First-principles data

In2AlGaO6 (R3), +1.5% shear strain between [1-100] and [0001]
functional: PBEsol
mean nearest-neighbor separation: 1.955 angstrom
shortest center-to-vertex distance in the Al coordination polyhedron: 1.887 angstrom
largest Al–ligand distance in the first coordination shell: 2.008 angstrom

CoPt2Ni (Cm), -1.5% uniaxial strain along [100]
functional: r²SCAN+rVV10
total magnetic moment per atom: 0.88 μ_B/atom

HfSi (Cmmm)
functional: WC
volume: 17.2 Å³/atom
lab value: HfSi (Pnma): volume = 16.97 Å³/atom (diffraction)

trigonal Co3CdMg2O6 (P3m1)
functional: optB88-vdW
remark: doubtful: it includes the strain energy of another functional's geometry
formation energy: -1.64 eV per atom

orthorhombic Co3Mn5N2 (Pmm2), shear strain of +1.2% between the [010] and [100] directions
functional: AM05
remark: doubtful
calculated bandgap energy: 0.00 eV

rhombohedral AlInO3 (R-3c)
functional: vdW-DF-cx
volume: 10.1 Å³/atom

monoclinic NbInBa4O8 (C2/m)
functional: r²SCAN
formation energy: -2.93 eV per atom

tetragonal Ni5PtMn2 (P4/mmm)
functional: PBEsol
volume: 11.5 Å³/atom

BiGaSe2Te (P3m1), at 0.5 GPa
functional: rev-vdW-DF2
volume: 26.7 Å³/atom

NiAl (Amm2), started as Pm
functional: EAM (force field)
volume: 14.1 Å³/atom
lab value: NiAl (Pm-3m): volume = 11.96 Å³/atom (diffraction)

ReMoS2Se2, atomically thin sheet
functional: PET-OMat-S (machine-learned potential)
formation energy: -0.54 eV per atom

HfTi3Si8 (Amm2)
functional: WC
calculated bandgap energy: 0.00 eV